crystal & space group & lab value & theory & remark & result \\
\hline
UAuCsTe$_3$ & No. 63 & - & DFT-HSE06 & - & calculated E$_g$^dir 1.49 eV \\
LaYS3 & Pnma & LaYS3 (P21/m): band gap 2.0 eV (at an unstated temperature) & r2SCAN+rVV10 & - & calculated E$_g$^dir 2.64 eV \\
C$_8$H$_8$CuN$_6$O$_4$ & No. 14 & - & DFT-HSE06 & - & calculated E$_g$^dir 2.57 eV \\
NH$_4$Al(BH$_4$)$_4$ (ammonium tetraborohydridoaluminate) & No. 70 & - & DFT-HSE06 & - & calculated E$_g$^dir 8.13 eV; calculated E$_g$^SOC 8.00 eV \\
AlBaSi$_4$O$_3$N$_5$ & No. 36 & - & DFT-HSE06 & - & calculated E$_g$^dir 4.57 eV; calculated E$_g$^SOC 4.56 eV \\
Zn3Al2Se6 & R3 & - & DFT-r2SCAN & - & calculated E$_g$^dir 2.39 eV \\
BeKAs & No. 62 & - & DFT-HSE06 & - & calculated E$_g$^dir 2.29 eV; calculated E$_g$^SOC 2.28 eV \\
U$_3$LiK$_3$S$_8$ & No. 166 & - & DFT-HSE06 & - & calculated E$_g$^dir 2.38 eV \\
C$_4$H$_{10}$CaN$_8$O$_6$ & No. 2 & - & DFT-HSE06 & - & calculated E$_g$^dir 2.89 eV; calculated E$_g$^SOC 2.87 eV \\
AgCu3O2 & R-3m & - & DFT-HSE06 & - & calculated E$_g$^dir 1.97 eV; calculated E$_g$^SOC 1.89 eV \\
AgLaSe$_2$ & No. 6 & - & DFT-HSE06 & - & calculated E$_g$^dir 1.35 eV; calculated E$_g$^SOC 0.58 eV \\
EuCaNBr & No. 160 & - & DFT-HSE06 & - & calculated E$_g$^dir 1.52 eV \\
Ba4Y2Fe2O11 & Pmc21 & - & DFT-HSE06 & - & calculated E$_g$^dir 2.17 eV \\
C$_{12}$H$_8$BrFO & No. 9 & - & DFT-HSE06 & - & calculated E$_g$^dir 4.34 eV; calculated E$_g$^SOC 4.29 eV \\
Na6CaI8 & Fm-3m & - & DFT-HSE06 & - & calculated E$_g$^dir 4.88 eV; calculated E$_g$^SOC 4.51 eV; calculated lowest direct energy gap with spin–orbit effects 4.51 eV \\
C9H16Cl2NO8Pr & P-1 & - & DFT-HSE06 & 4f levels left out & calculated E$_g$^dir 4.38 eV \\
Tl3InNp2S6 & C2/m & - & DFT-HSE06 & - & calculated E$_g$^dir 0.99 eV \\
Rb$_5$Br$_2$Cl$_3$ & No. 12 & - & DFT-HSE06 & - & calculated E$_g$^dir 5.66 eV; calculated E$_g$^SOC 5.58 eV \\
SrTaO$_2$N (strontium tantalum oxynitride) & No. 46 & SrTaO2N (alloy, I4/mcm): band gap 2.2 eV; SrTaO2N (perovskite, I4/mcm): band gap 2.2 eV & DFT-r2SCAN & - & calculated E$_g$^dir 1.29 eV; calculated E$_g$^SOC 1.16 eV \\
Na2Pr4O2Cl9 & P21/m & - & DFT-HSE06 & 4f levels left out & calculated E$_g$^dir 1.31 eV \\
RbNiPaS3 & Cmcm & - & DFT-HSE06 & - & calculated E$_g$^dir 1.52 eV; calculated E$_g$^SOC 1.44 eV; calculated lowest direct energy gap with spin–orbit effects 1.44 eV \\
W2O3(PO4)2 & Pnma & - & DFT-HSE06 & - & calculated E$_g$^dir 4.11 eV; calculated E$_g$^SOC 3.97 eV; calculated lowest direct energy gap with spin–orbit effects 4.10 eV \\
Na$_3$ScB$_2$O$_6$ & No. 14 & - & DFT-HSE06 & - & calculated E$_g$^dir 5.56 eV; calculated E$_g$^SOC 5.56 eV \\
FeTaO$_4$ (iron orthotantalate) & No. 35 & - & DFT-HSE06 & - & calculated E$_g$^dir 3.43 eV; calculated E$_g$^SOC 3.38 eV \\
PdRbPSe$_4$ & No. 140 & - & DFT-HSE06 & - & calculated E$_g$^dir 2.39 eV; calculated E$_g$^SOC 2.14 eV \\
Bi$_2$K$_2$Rb$_2$Zn & R-3m & - & DFT-HSE06 & - & calculated E$_g$^dir 1.07 eV; calculated E$_g$^SOC 0.59 eV; calculated lowest direct energy gap with spin–orbit effects 0.59 eV \\
SnPbTl$_2$F$_6$ & No. 1 & - & DFT-HSE06 & - & calculated E$_g$^dir 4.21 eV; calculated E$_g$^SOC 3.65 eV; calculated lowest direct energy gap with spin–orbit effects 4.06 eV \\
C$_{14}$H$_{19}$N$_3$ & No. 4 & - & DFT-HSE06 & - & calculated E$_g$^dir 4.38 eV; calculated E$_g$^SOC 4.30 eV \\
LiRbSiH$_6$ & No. 149 & - & DFT-HSE06 & - & calculated E$_g$^dir 3.30 eV; calculated E$_g$^SOC 3.15 eV \\
Cs$_3$TlS$_2$O$_8$ & No. 164 & - & DFT-HSE06 & - & calculated E$_g$^dir 5.97 eV; calculated E$_g$^SOC 5.30 eV; calculated lowest direct energy gap with spin–orbit effects 5.52 eV \\
In$_2$CdCl$_2$F$_2$ & No. 12 & - & DFT-HSE06 & - & calculated E$_g$^dir 3.33 eV; calculated E$_g$^SOC 3.01 eV \\
K$_2$SiS$_3$ (potassium metathiosilicate) & No. 2 & - & DFT-HSE06 & - & calculated E$_g$^dir 4.02 eV; calculated E$_g$^SOC 3.93 eV \\